First-principles data

PBE predicts that a neutral Nb antisite on the Mo site (NbMo) in monoclinic NbW<sub>2</sub>Mo [C2/m] (periodic cell with 32 atoms) has an average outward displacement of the defect's nearest neighbors of 0.019 angstrom and a maximum displacement of a host atom from its unrelaxed position of 0.022 angstrom.
PBE gives a sheet of monoclinic MoWSe<sub>4</sub> [C2/m] (2 layers thick) a CBM depth below vacuum of 3.8 eV.
PBEsol gives a Se substitutional on As (SeAs) (site 3 of 5) in trigonal Ga<sub>3</sub>Al<sub>3</sub>As<sub>5</sub>Sb [P3m1] (1 of 15 replaced) (remark: doubtful: it includes the strain energy of another functional's geometry) a substitution energy E<sub>sub</sub> of 0.2 eV.
Measurements on GaSe (P63mc) find a band gap of 3.5 eV (film, 1 layer, 77 K, scanning tunnelling spectroscopy). r2SCAN+D3(BJ) predicts that a sheet of delta-GaSe [P63mc] (3 layers) has a calculated minimum direct energy gap of 1.857 eV.
rVV10 predicts that a sheet of 1T-CrTe<sub>2</sub> [P-3m1] (1 monolayer) has a mean nearest-neighbour distance of 2.728 angstrom, an out-of-plane distance between the outermost atoms of 3.351 angstrom and a unit-cell parameter a of 3.728 angstrom.
PET-MAD-S 1.6 (machine-learned potential) predicts that rhombohedral PbCdTe<sub>2</sub> [R-3m] (remark: without LO-TO splitting) has a highest phonon wavenumber at q = 0 (without LO–TO splitting) of 113 cm-1.
HSE06 gives a sheet of Zr4S4Te3Se a CBM depth below vacuum of 4.7 eV.
As measured, unstrained AgCrSe2 (layered R3m, ordered Ag) has an ordered moment of 2.58 μB (for Cr, 1.5 K, neutron powder diffraction). LDA predicts that rhombohedral AgCrSe<sub>2</sub> [R3m] (at a (0001) biaxial strain of +1%) has a maximum site-projected spin moment of 3.342 μB.
Experiment gives HfTiO4 (orthorhombic, Pbcn) a refractive index of 2.2 (film, at 550 nm, annealed, XPS Hf:Ti 0.38:0.62). PBEsol predicts that monoclinic HfTiO<sub>4</sub> [P2<sub>1</sub>] has an average high-frequency dielectric constant of 6.268 and a long-wavelength index of refraction (isotropic average) of 2.504.
PET-OMat-S (machine-learned potential) predicts that trigonal PtNi<sub>3</sub>GeSi [P3m1] has a formation enthalpy of -0.4 eV per atom.
PET-OMat-S (machine-learned potential) predicts that neutral interstitial Se (Se<sub>i</sub>) in cubic Be<sub>4</sub>TeSe<sub>3</sub> [P-43m] (32-atom supercell, elemental reference states) has a defect formation enthalpy ΔH<sub>f</sub> of 2.7 eV.
optB86b-vdW gives the neutral Sn vacancy (VSn) in alpha-SnO (+0.5% biaxial strain in the (001) plane, 32-atom supercell) a DOS within ~0.4 eV of E<sub>F</sub> of 0.128 states/eV per atom.
PBE predicts that monoclinic TiGe<sub>3</sub>O<sub>8</sub> [P2] has a calculated band gap of 2.6 eV.
PBEsol gives a rhombohedral Sc<sub>3</sub>InN<sub>4</sub>(11-20) slab [R-3m] (film thickness 6.4 Å) an ionisation energy of 4.0 eV.
rev-vdW-DF2 predicts that neutral interstitial Se (Se<sub>i</sub>) in triclinic W<sub>3</sub>MoS<sub>4</sub>Se<sub>4</sub> [P1] (24-atom supercell, elemental reference states) (remark: doubtful: it includes the strain energy of another functional's geometry) has a defect formation enthalpy ΔH<sub>f</sub> of 4.0 eV.
r2SCAN predicts that a cubic FeCo<sub>3</sub>(111) slab [Pm-3m] (film thickness 4.0 Å) has a DOS within ~0.2 eV of E<sub>F</sub> of 0.959 states/eV per atom, a spin polarization around the Fermi energy of -67.08 % and a maximum site-projected spin moment of 3.127 μB.